Calculations on rhombohedral In1 Na1 Se2 (No. 166) with PBEsol yield an elastic constant C13 of 22.18 GPa, an elastic constant C33 of 60.98 GPa, an elastic constant C44 of 22.57 GPa, a ν_VRH of 0.250, a longitudinal wave velocity of the polycrystalline aggregate of 3.828 km s⁻¹ and a polycrystalline transverse sound velocity of 2.209 km s⁻¹.

With r2SCAN, we obtain for cubic antiperovskite K3AuO (-0.5% (001) biaxial strain) a strain energy Es of 0.350 meV atom⁻¹ and an average of the two in-plane principal stresses (tension taken as positive) of -0.282 GPa.

With r2SCAN, we obtain for tetragonal ordered Al0.5In0.5 (No. 123) a density of states within about 0.4 eV of the Fermi energy of 0.404 states/eV per atom.

Calculations on cubic Ag1 Au1 In1 (No. 216) with r2SCAN yield an average volume per atom of 22.2 Å3/atom.

With PBE, we obtain for YAl2 (Fd-3m) (remark: without LO-TO splitting) a highest-frequency Γ mode without LO–TO splitting of 383 cm^-1.

Calculations on CaPb3 (Pm-3m) (on the lattice of LaPb3) with LDA yield a density of states within about 0.2 eV of the Fermi energy of 0.368 states/eV per atom.

As measured, MgCO3 (R-3c) has a volume of 9.32 Å³/atom (diffraction). Calculations on magnesite (MgCO3) with PET-OMAD-S (machine-learned potential) yield an average volume per atom of 9.3 Å3/atom.

Calculations on D022 TiAl3 (uniaxially strained by +1% along [110]) with MACE-MPA-0 (machine-learned potential) yield a strain energy Es of 1.316 meV atom⁻¹ and a σ_uniaxial (tensile > 0) of 2.669 GPa.

With revPBE, we obtain for SrS (Fm-3m) (on the lattice of CaS) a me* of 0.38 m₀.

With PBEsol on HSE06 bands + spin-orbit coupling, we obtain for SrAlSiH (P3m1) a one-third of the trace of the hole mobility tensor at room temperature of 212.2 cm²/(V s), a hole mobility in the ab plane at room temperature of 238.4 cm²/(V s), a μh,c (300 K) of 159.7 cm²/(V s), a hole mobility at room temperature averaged over directions in the strained plane of 238.4 cm²/(V s) and an out-of-plane hole mobility at room temperature (normal to the strain plane) of 159.7 cm²/(V s).

Calculations on YGa2 (P6/mmm) (-1.5% biaxial strain in the (11-20) plane) with PBEsol yield a mean carrier speed at the Fermi energy of 6.249 10⁵ m/s, a ħω_p (directional average) of 4.894 eV, a product of resistivity and electron mean free path, averaged over directions of 14.33 10⁻¹⁶ Ω m², a strain energy Es of 4.811 meV atom⁻¹ and an average of the two in-plane principal stresses (tension taken as positive) of -2.574 GPa.

Calculations on tetragonal C2 Si1 Ti1 (No. 115) (-3% (110) biaxial strain) with PBEsol on HSE06 bands + spin-orbit coupling yield a mean mobility of electrons over crystal directions at room temperature of 39.45 cm²/(V s), a directionally averaged electron mobility in the plane of the applied strain at room temperature of 25.72 cm²/(V s), an electron mobility μe normal to the strain plane at room temperature of 66.90 cm²/(V s), a one-third of the trace of the hole mobility tensor at room temperature of 353.9 cm²/(V s), a hole mobility at room temperature averaged over directions in the strained plane of 303.7 cm²/(V s) and an out-of-plane hole mobility at room temperature (normal to the strain plane) of 454.4 cm²/(V s).

With GFN1-xTB (tight binding), we obtain for hexagonal Se1 Ti1 (No. 187) a density of states within about 0.2 eV of the Fermi energy of 3.741 states/eV per atom and a mean carrier speed at the Fermi energy of 0.491 10⁵ m/s.

Experimentally, Be1 Te1 (F-43m) has a smallest direct gap of 4.2 eV. Calculations on cubic Be1 Te1 (No. 216) with GW (G0W0 from PBEsol) yield a calculated minimum direct energy gap of 4.582 eV.

Experimentally, MgAg (Pm-3m) has a volume of 18.00 Å³/atom (diffraction). With PBEsol, we obtain for CsCl-type MgAg an average volume per atom of 17.7 Å3/atom.

When Ir0.5Pt0.5 (fcc solid solution, Fm-3m) is measured, the bulk modulus is 321 GPa (300 K, synchrotron XRD in diamond anvil cell). Calculations on IrPt (P4/mmm) with PET-OMAD-S (machine-learned potential) yield a bulk modulus of 298 GPa.